Computed values

* orthorhombic CaPb2Zr3O9 (Amm2, no. 38), +1% uniaxial strain parallel to [010]: MACE-MPA-0 (machine-learned potential) total energy per atom referenced to zero strain 0.785 meV per atom, uniaxial stress (tension positive) 1.668 GPa
* orthorhombic BaSrZr2O6 (Amm2, no. 38), biaxially strained by +3% in the (100) plane: MACE-MPA-0 (machine-learned potential) total energy per atom referenced to zero strain 21.41 meV per atom, mean biaxial stress (tension positive) 6.589 GPa
* tetragonal PbTi2HfS6 (P4/mmm, no. 123): r2SCAN meta-GGA near-Fermi-level density of states (DOS, window half-width ≈ 0.2 eV) 0.466 states/eV per atom
* orthorhombic RhCo6 (Cmcm, no. 63): DFT (PBEsol) calculated band-gap energy 0.00 eV
* cubic TiCrC2 (Fd-3m, no. 227): revPBE magnetic moment 0.23 μ_B/atom
* antifluorite lithium telluride: CHGNet 0.3.0 (machine-learned potential) average volume per atom 22.9 Å³ per atom [expt.: volume = 22.93 Å³/atom (diffraction)]
* orthorhombic WMo2N3 (Cmc2_1, no. 36), pressure: 10 GPa: r2SCAN meta-GGA unit-cell edge length a 2.817 angstrom, length of lattice vector b 14.67 angstrom, unit cell dimension c 5.685 angstrom, density 11.81 g/cm3, mean nearest-neighbor separation 2.150 angstrom, shortest N–neighbor distance in the first coordination shell 2.139 angstrom
* RbTeSeO6 (Imma): DFT (PBE) formation energy per atom -0.94 eV/atom
* monoclinic HfSnO4 (P2_1/m, no. 11), biaxially strained by +0.5% in the (010) plane: DFT (PBEsol) (remark: doubtful) reciprocal of the direction-averaged inverse hole effective mass 1.774 m0
* rhombohedral PbCdSe2 (R-3m, no. 166), pressure: 1 GPa: MACE-MPA-0 (machine-learned potential) average volume per atom 26.1 Å³ per atom
* Fe3O4 (Fd-3m): DFT (PBEsol) (remark: not the ground state) near-Fermi-level density of states (DOS, window half-width ≈ 0.4 eV) 0.856 states/eV per atom, spin polarisation near the Fermi level -93.59 %, largest atomic spin magnetic moment 3.059 Bohr magnetons [expt.: ordered moment = 3.7 μB (powder, for Fe, 298 K, B (octahedral) site, room temperature uncertain)]
* hexagonal Y4As2S3 (P-6m2, no. 187): DFT (PBEsol) (remark: without LO-TO splitting) highest Γ-point phonon frequency 369 cm^-1
* hexagonal MoCr6Co (P-6m2, no. 187): vdW-DF-cx near-Fermi-level density of states (DOS, window half-width ≈ 0.2 eV) 1.676 states/eV per atom
* MnNi2Al (Fm-3m): DFT (PBEsol) unit-cell edge length a 5.711 angstrom, density 7.105 g/cm3, mean nearest-neighbor separation 2.473 angstrom [expt.: a = 5.818 Å (powder, X-ray diffraction)]
* cubic CsRbSnI6 (F-43m, no. 216), +1.5% uniaxial strain parallel to [111]: DFT (PBE) average volume per atom 49.0 Å³ per atom
* cubic CsBaI3 (Pm-3m, no. 221): DFT (PBEsol) conduction-band effective mass 0.37 m0